Calculated properties

We ran DFT (r2SCAN) on the (11-20) surface of Nb2W3Mo4 [P-3m1] (4.5 Å film) and found that its average nearest-neighbor distance is 2.572 Å, its film thickness (nucleus to nucleus) is 2.345 Å and its minimum nearest-neighbour distance is 2.532 Å.
We ran DFT (r2SCAN) on a (10-10)-oriented surface of vanadium molybdenum silicide (V3Mo3Si2) [R32] (9.7 Å slab) and found that its electronic density of states near the Fermi level (within about 0.2 eV) is 0.800 states/eV per atom.
We ran DFT (PBEsol) on a (1 0 1)-oriented surface of manganese silicide (Mn3Si4) [I4/mmm] (8.5 Å slab) and found that its electronic density of states near the Fermi level (within about 0.2 eV) is 0.550 states/eV per atom, its spin polarization around the Fermi energy is -3.66 % and its largest on-site spin moment is 2.793 μ_B.
We ran HLE17 on a (1 1 0)-oriented surface of Hf2FeCu intermetallic [P4/mmm] (8.8 Å slab) and found that its total magnetic moment per atom is 0.02 μ_B/atom.
We ran HSE03 on a (0 1 0)-oriented surface of V9Cu intermetallic [Cmmm] (4.0 Å slab) and found that its electronic density of states near the Fermi level (within about 0.2 eV) is 1.163 states/eV per atom.
When the point defect Mn_Si (site 1 of 7) in 21R-SiC (14.3% Mn-doped) is calculated with DFT (PBEsol) (remark: doubtful: the moment doesn't fit the electron count, so bands are partly filled on this k-mesh), the M_tot per cell is 1.765 μ_B and the largest on-site spin moment is 1.681 μ_B.
We ran DFT (r2SCAN) on a (100) surface slab of barium tantalum arsenide (Ba2TaAs3) (roughly 13 angstroms thick, using the ordered phase's crystallographic axes, outermost arsenic atoms replaced by antimony) and found that its vacuum work function is 2.61 eV.
When the point defect Pt_Ti^× in TiPtSTe3 [P3m1] (24-atom host supercell) is calculated with r²SCAN+D3(BJ), the electronic density of states near the Fermi level (within about 0.4 eV) is 0.396 states/eV per atom, the spin polarization around the Fermi energy is 16.80 % and the largest on-site spin moment is 0.167 μ_B.
We ran vdW-DF-C09 on CaAu2Zn5 intermetallic [Immm] and found that its electronic density of states near the Fermi level (within about 0.4 eV) is 0.376 states/eV per atom.
When the point defect Co_W in monoclinic MgWO4 (25% Co-doped) is calculated with LDA+U, the M_tot per cell is 3 μ_B and the largest on-site spin moment is 1.325 μ_B.
When the point defect Y_i^× in Mg3Y3PdAuCu [P3] (27-atom host supercell) is calculated with hybrid DFT (HSE06) (remark: doubtful: a label or description may not fit the structure that was computed), the electronic density of states near the Fermi level (within about 0.4 eV) is 0.555 states/eV per atom.
We ran sX-LDA on the (11-20) surface of Ca3SeC3 [P-6m2] (10.1 Å film) and found that its calculated bandgap energy is 0.68 eV.
We ran DFT-LDA on Ir16Al15Co intermetallic [Fm-3m] and found that its electronic density of states near the Fermi level (within about 0.4 eV) is 0.377 states/eV per atom, its spin polarization around the Fermi energy is -34.29 % and its largest on-site spin moment is 1.577 μ_B.
When Mn5FeNi4 intermetallic [P4/m] is calculated with MEAM (force field) (remark: doubtful: it relaxed to a cell whose proportions differ from the given one's by over 8%), the atomic volume is 12.0 Å3/atom.
We ran DFT (PBEsol) on scandium tantalum oxide (ScTaO4) [I4_1/a] and found that its crystallographic density Dx is 7.477 g/cm3, its average nearest-neighbor distance is 1.944 Å, its a-axis lattice constant is 4.982 Å, its lattice parameter c is 10.37 Å and its average bond length from Ta to its 4 closest atoms is 1.904 Å.
We ran r²SCAN+rVV10 on Mn substituting for Cu in Ti3Cu2O [P4132] (1 in 8) (remark: doubtful: it includes the strain energy of another functional's geometry) and found that its substitution energy E_sub is -0.16 eV.
When Mg2GeSe4 [I-42m] is calculated with hybrid DFT (HSE06), the atomic volume is 27.8 Å3/atom.
When the point defect Zn_Cd (site 2 of 2) in beryllium cadmium sulfide (BeCd3S4) [I-42m] (1-in-12 replacement) is calculated with DFT (r2SCAN), the a-axis lattice constant is 5.614 Å, the lattice parameter c is 11.01 Å, the doped-site bond distance d_avg, averaged over the 4 nearest neighbours is 2.357 Å and the atomic volume change ΔΩ/Ω0 is -1.661 %.
When a neutral Ta vacancy in TaWRu6 [P4/mmm] (32-atom cell) is calculated with DFT (PBEsol), the electronic density of states near the Fermi level (within about 0.4 eV) is 1.128 states/eV per atom.
We ran hybrid DFT (HSE06) on a (10-10)-oriented surface of Mg3Y3Pt2Al intermetallic [P-62m] (19.3 Å slab) (remark: doubtful: it includes the strain energy of another functional's geometry) and found that its specific surface energy is 1.23 J m⁻².
When the point defect La_Ba in BaMnAl3 intermetallic [Pm-3m] (1-in-8 replacement) is calculated with DFT (r2SCAN), the substitution energy E_sub is -0.80 eV.
We ran hybrid DFT (HSE06) on a neutral Rh vacancy in Rb2LiRhH6 [P-3m1] (60-atom cell) and found that its calculated maximum bandgap in the neighbourhood of the Fermi energy is 2.064 eV, its calculated HOMO-LUMO energy gap ΔEHL is 0.000 eV, its M_tot per cell is 3 μ_B and its largest on-site spin moment is 0.191 μ_B.
We ran hybrid DFT (HSE06) on the point defect Fe_Co in CoCu6Al intermetallic [Pmmm] (1-in-4 replacement) and found that its electronic density of states near the Fermi level (within about 0.4 eV) is 0.264 states/eV per atom, its spin polarization around the Fermi energy is -0.86 %, its M_tot per cell is 1.357 μ_B and its largest on-site spin moment is 3.498 μ_B.
When the point defect v_Fe^× (next to 4 Co and 10 Fe) in Fe9Co2Pt intermetallic [P4/mmm] (24-atom supercell, elemental reference states) is calculated with PET-OMat-S (machine-learned potential), the defect formation enthalpy ΔHf is 2.21 eV.
We ran PBEsol+DMFT on the point defect Sc_Pt in isoferroplatinum (FePt3) (16.7% Sc-doped) (remark: not the ground state) and found that its largest persistent d-electron local moment in the paramagnet is 2.702 μ_B and its instantaneous d-shell moment (maximum over sites) is 2.862 μ_B.
We ran rev-vdW-DF2 on Fe6CoNi3 intermetallic [P4mm] and found that its electronic density of states near the Fermi level (within about 0.4 eV) is 1.056 states/eV per atom, its spin polarization around the Fermi energy is -27.81 % and its largest on-site spin moment is 2.581 μ_B.
When the point defect Ca_Ge^× in Ca2GeP2 [Cmc2_1] (30-atom supercell, elemental reference states) is calculated with DFT (r2SCAN), the defect formation enthalpy ΔHf is -0.80 eV.
When SnSTe [P21/c] is calculated with MS0, the optical transition energy (median) is 4.352 eV.
When InSbSe3(1 0 0) [Pnma] (5.0 Å slab) is calculated with hybrid DFT (HSE06), the calculated bandgap energy is 1.03 eV. In experiments on bulk InSbSe3 (Pnma), the band gap is 0.92 eV (optical measurement).
When the point defect Pt_Al in B2 IrAl [Pm-3m] (1-in-16 replacement) is calculated with LAK, the electronic density of states near the Fermi level (within about 0.4 eV) is 0.225 states/eV per atom.
We ran r²SCAN+D4 on rubidium magnesium bismuth arsenide (Rb4Mg4BiAs3) [I4mm] (remark: doubtful: it includes the strain energy of another functional's geometry) and found that its ΔHf is -0.75 eV per atom.
We ran DFT (r2SCAN) on S substituting for I (4-fold site) in EuI2 [P21/c] (1 in 16) and found that its M_tot per cell is 55 μ_B and its largest on-site spin moment is 6.909 μ_B.